{"formula": "Ag4SbSe4", "sg": "C2/m", "xc": "DFT-PBEsol", "mean atomic volume [Å³ per atom]": 23.1}
{"formula": "Sr2TiNbB8", "sg": "Immm", "xc": "PET-OMat-S (machine-learned potential)", "mean atomic volume [Å³ per atom]": 11.1}
{"formula": "platinum monoboride", "sg": "Fmmm", "xc": "DFT (LDA)", "mean atomic volume [Å³ per atom]": 13.3, "observed": "PtB (P63/mmc): volume 9.91 Å³/atom (diffraction)"}
{"formula": "InAlPo2", "sg": "I4/mcm", "xc": "DFT-PBEsol", "mean atomic volume [Å³ per atom]": 30.7}
{"formula": "Sc4Te3SeCl4", "sg": "Fmm2", "xc": "rev-vdW-DF2", "mean atomic volume [Å³ per atom]": 27.5}
{"formula": "Sr3PbTe4", "sg": "P4/mmm", "xc": "PET-OMAD-S (machine-learned potential)", "mean atomic volume [Å³ per atom]": 35.5}
{"formula": "SrCa2Te3", "sg": "P-3m1", "xc": "PET-OMAD-S (machine-learned potential)", "mean atomic volume [Å³ per atom]": 32.7}
{"formula": "tin(II) telluride", "sg": "P6_3/mmc", "xc": "DFT-r2SCAN", "mean atomic volume [Å³ per atom]": 32.9, "observed": "SnTe (Fm-3m): volume 31.11 Å³/atom (diffraction)"}
{"formula": "Rh2NiSn", "sg": "Fm-3m", "xc": "DFT-PBEsol", "mean atomic volume [Å³ per atom]": 14.2, "observed": "volume 14.44 Å³/atom (diffraction)"}
{"formula": "MgLuNO", "sg": "P4/mmm", "xc": "DFT-HSE06", "mean atomic volume [Å³ per atom]": 11.9}
{"formula": "TaNiGa", "sg": "P-6m2", "xc": "DFT-PBEsol", "mean atomic volume [Å³ per atom]": 13.9}
{"formula": "BaPb3Mg2F12", "sg": "Amm2", "xc": "DFT-HSE06", "mean atomic volume [Å³ per atom]": 14.2}
{"formula": "TaRhCu2Ni2", "sg": "Imm2", "xc": "DFT-PBEsol", "mean atomic volume [Å³ per atom]": 12.1}
{"formula": "ZrV2Mn", "sg": "Immm", "xc": "DFT-PBEsol", "mean atomic volume [Å³ per atom]": 14.3}
{"formula": "SnSi5N8", "sg": "Pm", "xc": "PBEsol+D3(BJ)", "mean atomic volume [Å³ per atom]": 11.2}
{"formula": "MnNi3", "sg": "I4/mmm", "xc": "MEAM (force field)", "remark": "not the ground state", "mean atomic volume [Å³ per atom]": 11.3, "observed": "MnNi3 (Pm-3m): volume 11.60 Å³/atom (diffraction)"}